Formula & Space group & Case & Theory & Remark & Result & experimental value \\
\hline
rock-salt LaS & Fm-3m & - & DFT-HSE06 & - & lattice constant a 5.859 Å & a = 5.86 Å (NaCl type) \\
CdSb-type ZnSb & - & - & DFT-r2SCAN & - & bulk modulus 55 GPa & bulk modulus 54.8 GPa (roughly, at 300 K, from ultrasonic elastic constants) \\
GdFe3(BO3)4 & R32 & - & revPBE+D3 & D3 may have made this false & energy of formation -2.02 eV per atom & - \\
Ba3Zr2S7 & P42/mnm & on the r2SCAN+rVV10 structure & mTASK & - & computed band gap 1.69 eV & band gap 1.28 eV (single crystal, 295 K, photoluminescence peak) \\
L12 Rh$_3$Ti & - & - & vdW-DF-cx & - & energy of formation -0.64 eV per atom & - \\
cubic Pd & Fm$\bar{3}$m & - & vdW-DF-cx & - & longitudinal speed of sound 4.69 km/s; transverse speed of sound 2.08 km/s; Debye temperature 282 K & longitudinal speed of sound 4.57 km/s (ultrasonic), transverse speed of sound 1.958 km/s (298 K, quasi-isotropic), Debye temperature 275 K (fcc, 298 K, calorimetric) \\
rhombohedral SbI$_3$ & R$\bar{3}$ & - & DFT-PBE & - & lattice constant a 7.675 Å; lattice constant c 23.178 Å & a = 7.48 Å (BiI3 type) \\
CoPt3 & Pm-3m & - & r²SCAN+D4 & - & elastic constant C33 348 GPa; elastic constant C44 122 GPa; elastic constant C66 122 GPa & C44 102 GPa (L12 ordered (Cu3Au type), single crystal, 300 K, inelastic neutron scattering) \\
orthorhombic Cu$_2$Y & Imma & - & rVV10 & - & bulk modulus 80 GPa & - \\
SnF4 & I4/mmm & - & HSEsol & - & computed least direct gap 6.02 eV & - \\
cubic double perovskite WZnBa$_2$O$_6$ & - & - & DFT-r2SCAN & - & lattice constant a 8.126 Å & a = 8.122 Å (experimental value quoted from Iwakura et al.) \\
monoclinic Hg$_2$SO$_4$ & P2/c & - & DFT-PBE & - & volume 18.5 Å³ per atom & volume 16.59 Å³/atom (295 K, diffraction) \\
L12 Pt$_3$Lu & Pm$\bar{3}$m & - & DFT-PBEsol & - & energy of formation -1.03 eV per atom & - \\
smithsonite (ZnCO$_3$) & - & - & r²SCAN+rVV10 & - & computed least direct gap 5.31 eV & - \\
Co3O4 & Fd-3m & - & revPBE & the highest of several & LO phonon at Γ 575 cm⁻¹ & - \\
cubic SrTiO3 & Pm-3m & on the r2SCAN structure & diffusion Monte Carlo & - & cohesive energy 6.28 eV per atom & - \\